Computed values

Within r2SCAN0, CrCl2 (space group Pnnm) (remark: in its own antiferromagnetic order) is found to have a net magnetic moment of 0.00 μB/atom.
Within r2SCAN+rVV10, RuO2 (space group P42/mnm) is found to have a lattice constant a of 4.482 Å and a lattice constant c of 3.108 Å. In the lab, RuO2 (P42/mnm) shows a = 4.491, c = 3.106 Å (tetragonal).
C54 TiSi2 (space group Fddd) was studied in RPBE, where its elastic constant C33 equals 382 GPa, its elastic constant C44 equals 69.3 GPa and its elastic constant C66 equals 108 GPa.
L12 YPd3 was studied in r2SCANh, where its net magnetic moment equals 0.00 μB/atom.
Within r²SCAN, MnWO4 (space group P2/c) is found to have an isotropic shear modulus of 56.4 GPa, an isotropic Young's modulus of 149 GPa, an isotropic Poisson's ratio of 0.321, an elastic constant C11 of 205 GPa, an elastic constant C12 of 94.6 GPa and an elastic constant C13 of 108 GPa.
Within QSGW, Li2WO3(TeO3) (space group P21/c) (geometry optimized with r2SCAN) is found to have a calculated band gap of 6.71 eV.
columbite-type NiNb2O6 was studied in PBEsol, where its volume equals 10.9 Å³/atom. In experiments on it, the volume is 11.16 Å³/atom (diffraction).
matlockite-type SrClF (space group P4/nmm) was studied in r²SCAN, where its bulk modulus equals 55 GPa. As measured, SrClF (P4/nmm) has a bulk modulus of 61 GPa.
orthorhombic ZnGeN2 was studied in MS2, where its volume equals 11.3 Å³/atom. Experimentally, ZnGeN2 (Pna21) has a volume of 11.40 Å³/atom (diffraction).
MnPSe3 (space group R-3) was studied in revTPSS (remark: it relaxed far from the starting structure), where its volume equals 29.7 Å³/atom.
Within MS2, CsLiSO4 (space group Pnma) is found to have a volume of 16.2 Å³/atom. In the lab, CsLiSO4 (Pnma) shows a volume of 16.19 Å³/atom (diffraction).
beta-Bi2Mo2O9 was studied in HSE06+D3 (remark: D3 may have made this false; the highest polar mode's), where its TO phonon at Γ equals 962 cm⁻¹.
Within DD-r2SCANH with spin-orbit coupling, cubic ZnSe (geometry optimized with r2SCAN) is found to have a calculated least direct gap of 2.68 eV. In experiments on it, the band gap is 2.7 eV (bulk).
rocksalt ThS was studied in AM05, where its lattice constant a equals 5.651 Å. When it is measured, a = 5.682 Å (face-centred cubic).
Within PBE0, EuPd2Si2 (space group I4/mmm) (remark: without LO-TO splitting) is found to have a highest zone-center phonon frequency of 380 cm-1. In experiments on it, the highest zone-centre phonon is 339 cm⁻¹ (tetragonal ThCr2Si2-type, single crystal, 300 K, Raman scattering).
tetragonal LaC2 was studied in rev-vdW-DF2, where its lattice constant a equals 3.920 Å and its lattice constant c equals 6.562 Å. In the lab, it shows a = 3.934, c = 6.572 Å (CaC2 type, 297 K, neutron diffraction).
NaCl-type NaH was studied in PBE, where its lattice constant a equals 4.831 Å. Experiment gives NaH (Fm-3m) a = 4.88 Å (rock salt, X-ray diffraction).
Within revTPSS, Sc5Ga3 (space group P63/mcm) is found to have a lattice constant a of 8.047 Å and a lattice constant c of 5.871 Å. Experimentally, it has a = 8.067, c = 6.036 Å (Si3Mn5 type).
Cs2NaBiCl6 (space group Fm-3m) (on the r2SCAN+rVV10 structure) was studied in GLLB-SC, where its calculated least direct gap equals 6.20 eV.
Within PBEsol, cubic CsPbCl3 is found to have a lattice constant a of 5.620 Å. In experiments on CsPbCl3 (Pm-3m), a = 5.599 Å (cubic perovskite, above 47 C).
Within r²SCAN, B20 PtAl (space group P213) is found to have a cohesive energy of 5.75 eV per atom.
LiSrBO3 (space group P21/c) was studied in optB86b-vdW, where its lattice constant a equals 6.435 Å, its lattice constant b equals 6.731 Å, its lattice constant c equals 7.658 Å and its cell angle β equals 122.23 degrees. When it is measured, a = 6.476, b = 6.684 Å (diffraction, on the paper's own axes).
MoBr3 (space group Pmmn) was studied in r2SCAN+rVV10, where its formation energy equals -0.77 eV/atom. As measured, MoBr3 (phase not stated) has a formation enthalpy of -283.7 kJ/mol (298.15 K, equilibrium measurements).
corundum-type Mg4Ta2O9 (space group P-3c1) was studied in HSE06, where its highest phonon at Γ with LO-TO splitting equals 830 cm⁻¹.
Within HSE06, fluorite-type SrCl2 (space group Fm-3m) is found to have a lattice constant a of 7.007 Å. When it is measured, a = 6.99 Å (CaF2 type).
Ba2YCu4O8 (space group Cmmm) was studied in vdW-DF2, where its spin moment of Cu equals 0.00 μB.
Within r2SCAN+rVV10, columbite-(Mn) (MnNb2O6) (remark: in its own antiferromagnetic order) is found to have a net magnetic moment of 0.00 μB/atom.
Within HSE06, wolframite-type MnMoO4 is found to have a spin moment of Mn of 4.15 μB.
La2O2Te (space group I4/mmm) was studied in revTPSS, where its calculated band gap equals 2.11 eV.
Within r2SCAN+D3, Pb2MnO4 (space group P-421c) is found to have a formation energy of -1.64 eV/atom.
Within revTPSS, K2Ca(CO3)2 (space group R-3m) is found to have a volume of 14.1 Å³/atom. When it is measured, the volume is 13.80 Å³/atom (diffraction).
A15 Cr3Si was studied in rVV10, where its formation energy equals -0.28 eV/atom. Measurements on Cr3Si (Pm-3n) find a formation enthalpy of -138.1 kJ/mol, or -0.3578 eV/atom (A15).